{"formula": "In-substituted wurtzite AlN (8.33% cation-site substitution)", "case": "(0001)-oriented film at +1% biaxial strain, single Al₄₄In₄N₄₈ special quasirandom structure", "xc": "DFT-PBEsol", "remark": "not checked against measurements", "lattice parameter a [angstrom]": 3.178, "lattice parameter c [angstrom]": 5.016}
{"formula": "B1-phase GaN with Sc occupying 37.5% of cation sites", "case": "fully relaxed, single Ga₃₀Sc₁₈N₄₈ SQS", "xc": "DFT-r2SCAN", "lattice parameter a [angstrom]": 4.337}
{"formula": "zinc blende AlN co-doped with 12.5% Mg and 12.5% Hf on the cation sites", "case": "fully relaxed, single Al₃₆Mg₆Hf₆N₄₈ SQS", "xc": "DFT-PBEsol", "remark": "not checked against measurements", "lattice parameter a [angstrom]": 4.485}
{"formula": "MoPt₂", "sg": "Immm", "case": "axes labelled in order of increasing length, a to c", "xc": "DFT-r2SCAN", "remark": "the lattice has imaginary phonons at 295 K in one or more functionals", "lattice parameter a [angstrom]": 2.760, "b-axis lattice constant [angstrom]": 3.954, "c [angstrom]": 8.308, "measured": "a = 2.765, b = 3.938, c = 8.296 Å (diffraction, on the paper's own axes)"}
{"formula": "Hf-doped zinc-blende GaN (12.5% of cation sites) with 4.17% compensating cation vacancies", "case": "fully relaxed, single Ga₄₀Hf₆N₄₈ SQS", "xc": "r2SCAN+rVV10", "remark": "not checked against measurements", "lattice parameter a [angstrom]": 4.530}
{"formula": "16-formula-unit anatase TiO₂ cell containing 1 substitutional Al_Ti and 1 interstitial Li_i", "case": "stress-free C2 structure, lowest-energy arrangement identified, parent anatase axes, a ≤ b", "xc": "r2SCAN+rVV10", "remark": "not checked against measurements", "lattice parameter a [angstrom]": 3.783, "b lattice parameter [angstrom]": 3.783, "c [angstrom]": 9.453, "formula-unit volume [Å3]": 33.83, "maximum angular distortion of the unit cell from 90° [°]": 0.1}
{"formula": "LuAu₃", "sg": "Pmmn", "case": "setting with a shortest and b longest", "xc": "DFT-r2SCAN", "lattice parameter a [angstrom]": 4.953, "b-axis lattice constant [angstrom]": 6.040, "c [angstrom]": 5.084}
{"formula": "wurtzite AlN with Ga on 16.7% of the cation sites and Gd on 16.7% of the cation sites", "case": "stress-free, one quasi-random Al32Ga8Gd8N48 cell", "xc": "DFT-PBEsol", "remark": "not checked against measurements", "lattice parameter a [angstrom]": 3.245, "lattice parameter c [angstrom]": 5.140}
{"formula": "layered hexagonal (held flat) GaN with Zr on 18.8% of the cation sites and compensating vacancies on 6.25% of the cation sites", "case": "stress-free, one quasi-random Ga36Zr9N48 cell", "xc": "DFT-r2SCAN", "remark": "not checked against measurements", "lattice parameter a [angstrom]": 3.377, "lattice parameter c [angstrom]": 4.772}
{"formula": "magnesium and zirconium co-doped GaN, hexagonal BN-like polymorph with planarity enforced, 8.33% and 8.33% of cation sites respectively", "case": "fully relaxed, single Ga₄₀Mg₄Zr₄N₄₈ SQS", "xc": "DFT-r2SCAN", "remark": "not checked against measurements", "lattice parameter a [angstrom]": 3.364, "lattice parameter c [angstrom]": 4.700}
{"formula": "polar orthorhombic (Pca21) HfO2 with Nd on 12.5% of the cation sites and compensating vacancies on 3.12% of the O sites", "case": "stress-free, one quasi-random Hf28Nd4O62 cell", "xc": "DFT-r2SCAN", "remark": "not checked against measurements; the polar phase is strongly distorted", "lattice parameter a [angstrom]": 5.251, "unit-cell parameter b [angstrom]": 5.103, "lattice parameter c [angstrom]": 5.156}
{"formula": "polar orthorhombic (Pca21) ZrO₂ with Gd on 3.12% of the cation sites and F on 1.56% of the anion sites", "case": "fully relaxed, single Zr₃₁GdO₆₃F SQS", "xc": "r2SCAN+rVV10", "remark": "not checked against measurements", "lattice parameter a [angstrom]": 5.281, "unit-cell parameter b [angstrom]": 5.073, "lattice parameter c [angstrom]": 5.098}